[SevenNet-0+D3(BJ) (machine-learned potential)] ordered InAs0.2Sb0.8 (#44): atomic volume = 33.6 Å3/atom
[AM05] RbZn2BO3Cl2 (R32): atomic volume = 21.9 Å3/atom
[DFT-PBEsol] Li3AuCl4 (I4/mmm) (remark: doubtful: it includes the strain energy of another functional's geometry): formation enthalpy = -1.35 eV atom⁻¹
[DFT-r2SCAN] NaPb3 (#123), -2.25% equibiaxial strain in (110): unit-cell parameter a = 4.854 angstrom, c lattice constant = 4.894 angstrom, density = 9.295 g/cm3, mean NN distance = 3.340 angstrom, min. Na–1NN distance = 3.340 angstrom, first-shell Na bond distance (max.) = 3.523 angstrom
[CHGNet 0.3.0 (machine-learned potential)] HfSiC2 (P63mc), -3% uniaxial strain along [11-20]: E_strain = 7.954 meV/atom, uniaxial stress (tension positive) = -6.825 GPa
[DFT-PBE] ZrTiS2Se2, two-dimensional (2D) nanosheet, uniaxial strain of +2% in the sheet plane, transverse to the shortest primitive vector, no Poisson relaxation: conduction band minimum below the vacuum level = 5.52 eV
[DFT-PBEsol] CoAgCu (#44): atomic volume = 12.9 Å3/atom
[HSE06@PBE] ordered W0.5Mo0.5Te2, two-dimensional (2D) nanosheet: calculated band gap = 1.66 eV
[MACE-MPA-0 (machine-learned potential)] CuAl3 (#12), -1.2% [100] uniaxial strain: lowest optical phonon frequency at Γ (imaginary shown as negative) = 86.42 cm^-1
[DFT-PBE] Cd2Hg6SeSTe6 (#160) (remark: doubtful: it includes the strain energy of another functional's geometry): formation enthalpy = -0.20 eV atom⁻¹
[PBE+D3(BJ)] MgHgI4 (P-4m2): average electron effective mass = 0.33 m₀
[DFT-PBE] Cu2InAlO4 (#12): atomic volume = 12.3 Å3/atom
[DFT-r2SCAN] Zr2V3W4Mo (#35), uniaxial [010] strain of +3%, laterally clamped: near-Fermi-level density of states (DOS, window half-width ≈ 0.2 eV) = 0.921 states/eV per atom, E_strain = 12.84 meV/atom, uniaxial stress (tension positive) = 8.679 GPa
[PBEsol+D3(BJ)] LaAgSeTe (#14): shear sound speed (polycrystalline) = 1.996 km/s, ΘD (elastic) = 227.4 K
[PBE+D3(BJ)] Sc2Bi2As3Br3 (#12): atomic volume = 27.2 Å3/atom
[MACE-MPA-0 (machine-learned potential)] skutterudite CeRu4P12 (remark: without LO-TO splitting): highest phonon wavenumber at q = 0 (without LO–TO splitting) = 411 cm^-1
[MACE-MPA-0 (machine-learned potential)] Mo2PtNi (#10): atomic volume = 14.5 Å3/atom
[DFT-PBE] Pt3Ni3Al2 (#47), +0.8% equibiaxial strain in (001): calculated band gap = 0.00 eV
[DFT-r2SCAN] CsCl-type LiPb: atomic volume = 22.1 Å3/atom [expt.: volume 21.84 Å³/atom (diffraction)]
[PET-OMat-S (machine-learned potential)] Na4Co4PAs3 (Pmm2): isotropic shear modulus μ (Hill approximation) = 25.73 GPa, Young's modulus E in the Hill approximation = 63.70 GPa
[PBE+SOC] rock-salt HfN (Fm-3m): near-Fermi-level density of states (DOS, window half-width ≈ 0.2 eV) = 0.305 states/eV per atom, mean carrier speed at the Fermi energy = 10.66 10⁵ m/s
[DFT-PBEsol] melilite-type Ba2CoSi2O7, FM: formation enthalpy = -2.65 eV atom⁻¹
[DFT-PBE] CdZn2O3 (#36), +2% biaxial strain parallel to (001), zero out-of-plane strain: average in-plane stress (σxx + σyy)/2 (tensile > 0) = 4.736 GPa
[DFT-PBEsol] pyrite-type CdS2 (#205), +3% [111] uniaxial strain: E_strain = 3.837 meV/atom, uniaxial stress (tension positive) = 2.119 GPa